Formula; Symmetry; System; Theory; Remark; Result; lab value
MgMnSn; P4/nmm; -; r2SCAN; -; "electronic density of states near the Fermi level (within about 0.2 eV) 0.445 states/eV per atom; spin polarization near E_F -29.04 %; max. atomic spin moment m_s 4.085 μB"; -
Zn3In2Se6; R3; -; r2SCAN; -; cell volume per atom 25.7 Å3/atom; -
CuAl3; Pm-3n; -; PET-OMAD-S (machine-learned potential); -; "G_H 18.39 GPa; VRH Young's modulus 51.48 GPa; second-order elastic constant C11 147.8 GPa; second-order elastic constant C12 54.60 GPa; second-order elastic constant C44 8.71 GPa; Poisson's ratio from the Hill-averaged bulk and shear moduli 0.400"; -
ScTiN2; R-3m; -; r2SCAN; -; "cell parameter a 3.069 Å; cell parameter along the c axis 15.15 Å; ρ_calc 4.872 g/cm³; mean distance to the closest neighbouring atom 2.156 Å"; -
AlBP2; R3m; under 4.5 GPa; N12-SX; -; theoretical E_g 1.20 eV; -
gamma-TeO2; P212121; sheared by +4.5% between the [010] and [001] axes; optB88-vdW; doubtful: it relaxed to a cell whose proportions differ from the given one's by over 8%; "strain energy per atom 5.038 meV/atom; shear stress 2.273 GPa"; -
MnFe2Co3; P4/mmm; +2.4% (110) biaxial strain, out-of-plane dimension fixed; HSE06; -; "electronic density of states near the Fermi level (within about 0.2 eV) 0.287 states/eV per atom; spin polarization near E_F -27.65 %; max. atomic spin moment m_s 3.784 μB; strain energy per atom 14.98 meV/atom; mean in-plane normal stress in the tension-positive convention 7.440 GPa"; -
CaLa3Al8; P3m1; -; PBEsol; -; bulk elastic modulus 67 GPa; -
Cu3AsS4; P-43m; +3% biaxial strain in the (111) plane, other dimensions held; r2SCAN; -; "electronic density of states near the Fermi level (within about 0.2 eV) 0.371 states/eV per atom; strain energy per atom 17.76 meV/atom; mean in-plane normal stress in the tension-positive convention 4.729 GPa"; -
LaVO4; I41/a; -; HSE06; -; theoretical E_g 4.65 eV; LaVO4 (P21/c): optical gap = 3.4 eV (roughly, from a Tauc plot that assumes an indirect gap, at room temperature, by diffuse reflectance, on a polycrystal)
BaScHg2Al2; P-3m1; -; SevenNet-l3i5 (machine-learned potential); -; "G_H 17.61 GPa; VRH Young's modulus 47.32 GPa; second-order elastic constant C11 93.32 GPa; second-order elastic constant C12 48.05 GPa; second-order elastic constant C13 34.36 GPa; second-order elastic constant C33 55.73 GPa"; -
AgCd2AlTe4; I-42m; -; r2SCAN; -; harmonic average of the effective mass of holes over crystal directions 0.328 mₑ; -
NiPSe3; C2/m; ε_biax = +1.2% in the (001) plane; PBEsol+DMFT; not the ground state; "largest screened d-shell local moment in the paramagnetic phase 1.791 μB; maximum instantaneous local moment of a d shell 1.861 μB"; -
In2Ga2N3As; Pmm2; -; MS2; -; electronic density of states near the Fermi level (within about 0.2 eV) 0.105 states/eV per atom; -
In3AlSb4; P-4m2; -; r2SCAN; -; enthalpy of formation -0.24 eV per atom; -
Mn2Fe2InGa3; Fmmm; -; MS-PBEl; not the ground state; theoretical E_g 0.00 eV; -
Ga2Se2Te; I41md; ε_biax = +4.5% in the (100) plane; LDA; -; "strain energy per atom 18.84 meV/atom; mean in-plane normal stress in the tension-positive convention 2.310 GPa"; -
1T-SiTe2; -; -; AM05; -; "electronic density of states near the Fermi level (within about 0.2 eV) 0.469 states/eV per atom; ⟨v_F⟩ 5.266 10⁵ m/s"; -
Ba2CuO3; Immm; +1.5% (001) biaxial strain, out-of-plane dimension fixed; MACE-MPA-0 (machine-learned potential); without LO-TO splitting; highest-frequency Γ mode without LO–TO splitting 437 1/cm; -
MgInAlTe4; I-4; uniaxially strained by +2% along [100]; PBEsol; -; "lowest Γ-point phonon frequency excluding acoustic modes (imaginary reported as negative) 51.10 1/cm; average electronic part of the relative permittivity 8.464; direction-averaged n(0) 2.909"; -
PdTe; P42/mmc; -; PBEsol; -; "basal-plane ρλ 51.02 10⁻¹⁶ Ω m²; product of resistivity and electron mean free path along the c direction 39.69 10⁻¹⁶ Ω m²"; -
AuGaS2; R-3m; -; PBEsol; without LO-TO splitting; highest-frequency Γ mode without LO–TO splitting 441 1/cm; -
Ta2MoCu6Al3; Cmmm; -; r2SCAN; -; enthalpy of formation -0.11 eV per atom; -
15R-ZnS; R3m; +1.6% biaxial strain in the (0001) plane, other dimensions held; r²SCANh; -; theoretical E_g (direct) 3.292 eV; unstrained ZnS (sphalerite, F-43m): band gap = 3.54 eV (298 K)